crystal & symmetry & case & theory & result & experimental value \\
\hline
Au$_{2}$SrO$_{4}$ & I4$_{1}$/a, #88 & - & r2SCAN+rVV10 & shear modulus μ 46 GPa; Young's modulus 121 GPa & - \\
NbHf$_{2}$O$_{6}$ & P2$_{1}$/c, #14 & - & r2SCAN & density ρ 8.68 g/cm3; decomposition energy (negative if stable) 19 meV atom⁻¹; atomization energy per atom 7.47 eV/atom & - \\
NiTiP & Pnma, #62 & - & r2SCAN & density ρ 6.19 g/cm3; decomposition energy (negative if stable) -111 meV atom⁻¹; atomization energy per atom 5.37 eV/atom; density of states at the Fermi energy 0.62 per eV per atom & - \\
Sc3AsO6 & P21/c & - & r2SCAN+rVV10 & atomic volume 12.2 Å3/atom & - \\
SnTl$_{3}$Nb & R$\bar{3}$m, #166 & - & r2SCAN & density ρ 9.58 g/cm3; decomposition energy (negative if stable) 165 meV atom⁻¹; atomization energy per atom 3.09 eV/atom; density of states at the Fermi energy 0.20 per eV per atom & - \\
MnHgGeO$_{4}$ & Pnma, #62 & - & r2SCAN+U+rVV10 & shear modulus μ 43.3 GPa; Young's modulus 117 GPa & - \\
Be$_{8}$Co$_{4}$Sc & I4/mmm, #139 & - & a learned potential, on a structure that the potential relaxed and DFT didn't & MLIP-relaxed volume (no DFT relaxation) 9.47 Å3/atom; ΔE$_{f}$ with both energy and relaxation from an ML potential instead of DFT -0.247 eV/atom; MLP-predicted formation energy with respect to competing phases for a structure relaxed by the MLP only, without DFT 48 meV atom⁻¹ & - \\
GaMgLaTe$_{4}$ & Pnma, #62 & - & r2SCAN+rVV10 & K$_{0}$ 37 GPa & - \\
TaOsMg$_{2}$K$_{4}$O$_{6}$F$_{6}$ & P4/mmm, #123 & - & r2SCAN & highest magnetic moment on any atom 1.17 Bohr magnetons; μ$_{0M}$ 0.00 T & - \\
BiGeSe$_{4}$ & P2/c, #13 & - & r2SCAN+rVV10 & magnetic moment per atom 0.00 Bohr magnetons per atom & - \\
W$_{2}$ScFeO$_{6}$F$_{6}$ & R3, #146 & - & r2SCAN+U+rVV10 & highest magnetic moment on any atom 4.05 Bohr magnetons; μ$_{0M}$ 0.00 T; energy change from FM to the most stable non-FM ordering -7 meV per magnetic atom & - \\
Bi$_{4}$Ag$_{4}$Sr$_{3}$Ba & C2/m, #12 & - & r2SCAN+rVV10 & density ρ 7.59 g/cm3; decomposition energy (negative if stable) 4 meV atom⁻¹; atomization energy per atom 3.29 eV/atom; density of states at the Fermi energy 0.01 per eV per atom & - \\
FeMnGeO$_{4}$ & Pnma, #62 & - & r2SCAN+U+rVV10 & magnetic moment per atom 0.00 Bohr magnetons per atom & - \\
Y2In3N5 & P3m1 & - & r2SCAN & density ρ 6.48 g/cm3; decomposition energy (negative if stable) 34 meV atom⁻¹ & - \\
double perovskite CaBa$_{2}$TeO$_{6}$(111) surface & - & - & r2SCAN+rVV10 & ionization potential (IP) 3.44 eV & - \\
CrAlCuO$_{4}$ & C2/c, #15 & - & r2SCAN+U & calculated band gap E$_{g}$ 0.94 eV & - \\
Hf$_{2}$PdO$_{6}$ & Pbcn, #60 & - & r2SCAN & density ρ 8.76 g/cm3; decomposition energy (negative if stable) 103 meV atom⁻¹; atomization energy per atom 6.34 eV/atom & - \\
Ti$_{5}$SiSb$_{2}$ & Cmcm, #63 & - & the RPA on a reaction (on r2SCAN's orbitals) & RPA-calculated energy liberated on incorporation of H$_{2}$ 0.96 eV per molecule & - \\
Ga$_{2}$Cu$_{3}$Sb$_{3}$ & P4/mmm, #123 & - & r2SCAN+rVV10 & magnetic moment per atom 0.00 Bohr magnetons per atom & - \\
IrBiYSe$_{5}$ & C2/m, #12 & - & r2SCAN+rVV10 & density ρ 7.76 g/cm3; decomposition energy (negative if stable) 133 meV atom⁻¹; atomization energy per atom 4.34 eV/atom & - \\
Al$_{3}$Be$_{6}$MgCa$_{2}$P$_{9}$ & P6$_{3}$, #173 & - & r2SCAN & E$_{form}$ -0.65 eV/atom & - \\
TaOI$_{2}$Cl & C2/m, #12 & - & HSE06 & calculated band gap E$_{g}$ 2.22 eV & - \\
Ti$_{6}$CN$_{3}$ & P2$_{1}$/m, #11 & - & r2SCAN & E$_{form}$ -1.39 eV/atom & - \\
P$_{3}$N$_{5}$ & P$\bar{3}$, #147 & - & r2SCAN+rVV10 & magnetic moment per atom 0.00 Bohr magnetons per atom & - \\
LiCaAlF6 & P-31c & - & HSE06 & calculated direct gap E$_{g}$^dir 10.36 eV & optical gap = 10.7 eV (optical absorption edge) \\
AgTaBa & P6$_{3}$/mmc, #194 & - & r2SCAN & highest magnetic moment on any atom 1.40 Bohr magnetons; μ$_{0M}$ 0.00 T; absolute spin polarisation at the Fermi level 0.00 %; energy change from FM to the most stable non-FM ordering -72 meV per magnetic atom & - \\
HfCa$_{3}$O$_{5}$ & P$\bar{1}$, #2 & - & r2SCAN & atomic volume 13.2 Å3/atom & - \\
Mn4NH3 & Pm-3m & - & r2SCAN & E$_{form}$ -0.17 eV/atom & - \\
B2 BaTe & - & - & HSE06 & calculated band gap E$_{g}$ 1.46 eV & - \\
HgZnS2 & Pna21 & light: 638, lifetime: 1, gap: HSE06, bands: semilocal & HSE06, with r2SCAN's spin-orbit correction & calculated bandgap of the PV cell absorber 1.75 eV & - \\
blossite (V$_{2}$Cu$_{2}$O$_{7}$) & - & - & r2SCANh & atomic volume 12.7 Å3/atom & volume = 12.67 Å³/atom (diffraction) \\
W$_{2}$Ta$_{2}$TiB$_{4}$C$_{3}$(11$\bar{2}$0) surface & P$\bar{6}$m2, #187 & - & PBEsol & WF 4.65 eV & - \\